Calculated properties

[r2SCAN meta-GGA] AgBa2InO4 (P4/mmm): computed bandgap = 1.69 eV
[PBEsol+DMFT at 600 K] pyrochlore gadolinium ruthenate: percentage of magnetic-ion-derived states at the poorer edge of the DMFT gap Eg, reported as 0 if Eg is zero or set by a wide band = 0.00 %
[r2SCAN meta-GGA] CrRu (P63/mmc): ΔEf = 0.20 eV/atom
[vdW-DF-cx] Ag2GeTe4Tl2 (P2/c): computed bandgap = 0.00 eV
[r2SCAN meta-GGA] CuFe8Zr3 (R3m): maximum atomic magnetic moment μ_max = 2.52 μB, saturation magnetization = 1.05 T, abs(P(EF)) = 30 %, energy by which FM order is favored over the best competing order = 28 meV per magnetic atom
[r2SCAN meta-GGA] GeNV2 (P63/mmc): maximum atomic magnetic moment μ_max = 1.00 μB, saturation magnetization = 0.00 T, abs(P(EF)) = 0.00 %, energy by which FM order is favored over the best competing order = -45 meV per magnetic atom
[r2SCAN meta-GGA] P2TiW (P-3m1): mean discharge potential against lithium with a lower cut-off of 0.05 V = 0.63 V, lithium storage capacity with a lower cutoff voltage of 0.05 V = 445 mAh/g, volume change on Li uptake down to 0.05 V = 123 %
[r²SCAN+U] MgNiAs2O6 (P1): maximum atomic magnetic moment μ_max = 1.71 μB, saturation magnetization = 0.00 T, energy by which FM order is favored over the best competing order = -2 meV per magnetic atom
[HSE06 hybrid DFT] lithium zinc thiophosphate (LiZnPS4) (I-4): computed bandgap = 3.85 eV; vs experiment: band gap = 3.38 eV (powder, optical gap)
[r2SCAN meta-GGA] NaNbO2 (P63/mmc): magnetic moment = 0.00 Bohr magnetons per atom
[r2SCAN meta-GGA] Co2Fe7 (P-3m1): shear modulus G = 99 GPa, E = 255 GPa
[r2SCAN meta-GGA] AuFe3 (P4/mmm), (001) face: surface energy per unit area = 1.62 J m⁻²
[r2SCAN meta-GGA] Ca5Si3 (I4/mcm), (112) face: surface energy per unit area = 0.78 J m⁻²
[r²SCAN+rVV10] As2CaIn2 (P63/mmc): mass density = 5.27 g/cm^3, energy above the lowest-energy combination of other phases = -52 meV atom⁻¹, energy of cohesion = 3.50 eV/atom
[r2SCAN meta-GGA] F7ScSr2 (P21/c): magnetic moment = 0.00 Bohr magnetons per atom
[AFQMC on cohesion (with the RPA's size correction)] CdGeIn2N4 (I-42m): auxiliary-field QMC cohesive energy E_coh = 3.82 eV/atom, relative correlation contribution to the cohesive energy = 57.2 %
[r²SCAN+U+rVV10] Mg3NiO4 (Pm-3m): ΔEf = -2.61 eV/atom
[RPA on RPBE's orbitals, for r²SCAN's lowest face] rock salt lanthanum antimonide (Fm-3m): RPA surface energy = 0.67 J m⁻²
[r2SCAN meta-GGA] AsCuS (Pbcn): ΔEf = -0.23 eV/atom; vs experiment: AsCuS (Pnma): formation enthalpy = -64.3 kJ/mol (at 298 K, by electromotive force measurements)
[r2SCAN meta-GGA] Ti3P (P42/n): ΔEf = -0.93 eV/atom
[r²SCAN+rVV10] BaCaSi (Pnma): mass density = 3.49 g/cm^3, energy above the lowest-energy combination of other phases = -39 meV atom⁻¹, energy of cohesion = 3.64 eV/atom
[r2SCAN meta-GGA] Ca3Ni8Y (R3m), (01-12) face: surface energy per unit area = 1.31 J m⁻²
[r2SCAN meta-GGA] Cd2Fe3 (R-3m), (0001) face: surface energy per unit area = 0.96 J m⁻²
[the RPA on formation and cohesion (on r²SCAN's orbitals)] cubic double perovskite barium magnesium tungstate: RPA cohesive energy = 5.81 eV/atom, RPA energy of formation ΔEf = -3.00 eV/atom